Simulation summary

- NaMnCl4 (space group Fdd2): r²SCAN mean atomic volume 24.1 Å³/atom
- tetragonal TiW4 (space group I4/mmm, no. 139): GGA-PBE mean atomic volume 16.1 Å³/atom
- orthorhombic Sr4FeO5 (space group Pmn21, no. 31): r2SCAN+U mean atomic volume 16.1 Å³/atom
- tetragonal ZnBeSe2 (space group I-42d, no. 122): HSE mean atomic volume 20.0 Å³/atom
- orthorhombic Rb7Au5O2 (space group Immm, no. 71): GGA-PBE mean atomic volume 33.5 Å³/atom [lab value: volume 31.26 Å³/atom (diffraction)]
- cubic cadmium indium sulfide: HSE mean atomic volume 23.2 Å³/atom [lab value: volume 22.48 Å³/atom (diffraction)]
- Cu2GaAlSe4 (space group I-4): r2SCANh mean atomic volume 21.7 Å³/atom
- monoclinic europium(II) sulfate (space group P21/m, no. 11): r2SCAN+rVV10 mean atomic volume 12.6 Å³/atom
- monoclinic La2Be2TiO7 (space group P21, no. 4): r²SCAN mean atomic volume 12.6 Å³/atom
- monoclinic ordered In0.5Ga0.5Te (space group C2/m, no. 12): r2SCANh mean atomic volume 34.4 Å³/atom
- monoclinic Cs6Cu3Cl10 (space group C2, no. 5): r2SCAN+rVV10 mean atomic volume 28.9 Å³/atom
- cubic CrMnCoSi (space group F-43m, no. 216): r²SCAN mean atomic volume 11.7 Å³/atom
- MoCl3 (space group R-3c): r2SCAN+U+rVV10 mean atomic volume 22.5 Å³/atom [lab value: MoCl3 (C2/c): volume 22.32 Å³/atom (diffraction)]
- Mn3Fe9B2P4 (space group P-62m): GGA-PBE mean atomic volume 10.7 Å³/atom
- Pb2MgF6 (space group I4/mmm): r²SCAN mean atomic volume 13.4 Å³/atom
- orthorhombic Ag2ReICl5 (space group Imma, no. 74): r2SCAN+rVV10 mean atomic volume 27.1 Å³/atom
- LiBeSb (space group P63mc): r2SCANh mean atomic volume 16.8 Å³/atom [lab value: volume 16.78 Å³/atom (diffraction)]
- rhombohedral K2Sn2O3: r²SCAN mean atomic volume 21.3 Å³/atom [lab value: volume 21.28 Å³/atom (diffraction)]
- ScTa2N3 (space group P63/mmc): r²SCAN mean atomic volume 10.7 Å³/atom
- tetragonal bismuth (space group I4/mcm, no. 140): r2SCAN+rVV10 mean atomic volume 32.1 Å³/atom [lab value: Bi (R-3m): volume 35.38 Å³/atom (diffraction)]
- cubic HfIrB (space group P213, no. 198), spin-paired calculation: GGA-PBE mean atomic volume 14.6 Å³/atom
- BeSiP2 (space group I-42d): r²SCAN mean atomic volume 16.7 Å³/atom
- triclinic Zn2Fe2S5 (space group P1, no. 1): r²SCAN mean atomic volume 20.6 Å³/atom
- K2NpO4 (space group I4/mmm): r²SCAN mean atomic volume 17.4 Å³/atom
- Cs4Ag4Te3Cl2 (space group P3m1): r²SCAN mean atomic volume 35.5 Å³/atom
- Ba2HgWO6 (space group Fm-3m): r²SCAN mean atomic volume 15.1 Å³/atom
- tetragonal NaTlF4 (space group I41/amd, no. 141): r2SCAN+rVV10 mean atomic volume 12.7 Å³/atom
- tetragonal KNaMnI4 (space group I-4, no. 82): r²SCAN mean atomic volume 51.0 Å³/atom
- trigonal YTh2HO5 (space group P3m1, no. 156): r²SCAN mean atomic volume 14.0 Å³/atom
- cubic ScNi2Si (space group Fm-3m, no. 225): r²SCAN mean atomic volume 12.7 Å³/atom
- monoclinic Cs2TlSbI6 (space group C2/m, no. 12): r²SCAN mean atomic volume 49.5 Å³/atom
- trigonal La4Cd2As5 (space group P-3m1, no. 164): r²SCAN mean atomic volume 27.6 Å³/atom